DFT results

Within PET-OMAD-S+D3(BJ) (machine-learned potential), SnBrI₃ in P2₁, no. 4 (at 3 GPa) (remark: without LO-TO splitting) is found to have a highest zone-center phonon of 263 cm⁻¹. Hf₃ZrN₄ in P4/mmm, no. 123 was studied in GGA-PBEsol (remark: without LO-TO splitting), where its highest zone-center phonon equals 535 cm⁻¹. K3ClBr2 in P-3m1 was studied in HSE (remark: without LO-TO splitting), where its highest zone-center phonon equals 162 cm⁻¹. Within r²SCAN, LuVO₄ in Cmcm, no. 63 (remark: without LO-TO splitting) is found to have a highest zone-center phonon of 946 cm⁻¹. Measurements on LuVO4 (I41/amd) find a highest zone-centre phonon of 899 cm⁻¹ (Raman). Within HSE, Be₃ZnSeTe₃ in Pm, no. 6 (remark: without LO-TO splitting) is found to have a highest zone-center phonon of 525 cm⁻¹. Within GGA-PBEsol, Au₂GeSe₃ in Imm2, no. 44 (remark: without LO-TO splitting) is found to have a highest zone-center phonon of 244 cm⁻¹. InCdSb in P6₃mc, no. 186 was studied in HSE (remark: without LO-TO splitting), where its highest zone-center phonon equals 123 cm⁻¹. Within PET-MAD-S 1.6 (machine-learned potential), Hg₃Cu in I4/mmm, no. 139 (remark: without LO-TO splitting) is found to have a highest zone-center phonon of 102 cm⁻¹. Within rVV10, Sc₂C in P3̄m1, no. 164 (remark: without LO-TO splitting) is found to have a highest zone-center phonon of 450 cm⁻¹. Within HSE, Bi₂S₃ in P2₁/m, no. 11 (on the lattice of Bi2Se3) (remark: without LO-TO splitting) is found to have a highest zone-center phonon of 277 cm⁻¹. Within PET-OMat-S (machine-learned potential), Cd₃In₂GaP₃Se₃ in Cm, no. 8 (remark: without LO-TO splitting) is found to have a highest zone-center phonon of 324 cm⁻¹. Nb₂Mo₃N₅ in P6̄m2, no. 187 was studied in GGA-PBEsol (remark: without LO-TO splitting), where its highest zone-center phonon equals 607 cm⁻¹. CaZn₂O₃ in P6₃mc, no. 186 was studied in r²SCAN (remark: without LO-TO splitting), where its highest zone-center phonon equals 619 cm⁻¹. Al₄Te₃SeAt₄ in P1, no. 1 was studied in r2SCAN+D3(BJ) (remark: without LO-TO splitting), where its highest zone-center phonon equals 392 cm⁻¹. Within PET-OMAD-S (machine-learned potential), LuCuGa in P6₃/mmc, no. 194 (remark: without LO-TO splitting) is found to have a highest zone-center phonon of 206 cm⁻¹. Within HSE, W₅Ag in Cmmm, no. 65 (-2% biaxial strain in the (001) plane) (remark: without LO-TO splitting) is found to have a highest zone-center phonon of 212 cm⁻¹. Within PET-MAD-S 1.6 (machine-learned potential), RbAgSe in P63/mmc (remark: without LO-TO splitting) is found to have a highest zone-center phonon of 150 cm⁻¹. Within GGA-PBEsol, BaCa2Sb2 in P-3m1 (remark: without LO-TO splitting) is found to have a highest zone-center phonon of 184 cm⁻¹. Ni₂Ga in I4/mcm, no. 140 (at 8 GPa) was studied in GGA-PBEsol (remark: without LO-TO splitting), where its highest zone-center phonon equals 387 cm⁻¹. Within PET-MAD-S 1.6 (machine-learned potential), BaSiN₂ in I4̄2d, no. 122 (remark: without LO-TO splitting) is found to have a highest zone-center phonon of 996 cm⁻¹. LiTaOsGe in F4̄3m, no. 216 was studied in PET-OMat-S (machine-learned potential) (remark: without LO-TO splitting), where its highest zone-center phonon equals 414 cm⁻¹. Within vdW-DF2, TiS in P6₃/mmc, no. 194 (-3.6% uniaxial strain along [1-100], other dimensions held) (remark: without LO-TO splitting) is found to have a highest zone-center phonon of 319 cm⁻¹. Within PET-MAD-S 1.6 (machine-learned potential), Ca6ZrSe8 in Fm-3m (-2.25% biaxial strain in the (001) plane) (remark: without LO-TO splitting) is found to have a highest zone-center phonon of 280 cm⁻¹. Within GGA-PBEsol, PtSi₂ in Pnnm, no. 58 (remark: without LO-TO splitting) is found to have a highest zone-center phonon of 444 cm⁻¹. Within r²SCAN, MgCN₂ in R3̄m, no. 166 (remark: without LO-TO splitting) is found to have a highest zone-center phonon of 2141 cm⁻¹. Within SevenNet-l3i5 (machine-learned potential), Ti2CuC in P63/mmc (remark: without LO-TO splitting) is found to have a highest zone-center phonon of 592 cm⁻¹. CaBiO₃ in R3, no. 146 (at 10 GPa) was studied in r²SCAN (remark: without LO-TO splitting), where its highest zone-center phonon equals 655 cm⁻¹. RhNiCu₆ in P4/mmm, no. 123 was studied in PET-OMat-S (machine-learned potential) (remark: without LO-TO splitting), where its highest zone-center phonon equals 251 cm⁻¹. Cu2HgSiSe4 in I-42m (-4.5% biaxial strain in the (001) plane, other dimensions held) was studied in PET-OMAD-S (machine-learned potential) (remark: without LO-TO splitting), where its highest zone-center phonon equals 459 cm⁻¹. Cu2TiAs2 in P-3m1 was studied in SG4 (remark: without LO-TO splitting), where its highest zone-center phonon equals 241 cm⁻¹. Within r²SCAN, Ti₄Mo in I4/m, no. 87 (remark: without LO-TO splitting) is found to have a highest zone-center phonon of 269 cm⁻¹. GaAlO₃ in P2₁/m, no. 11 (on the lattice of ScAlO3) was studied in r²SCAN (remark: without LO-TO splitting), where its highest zone-center phonon equals 744 cm⁻¹.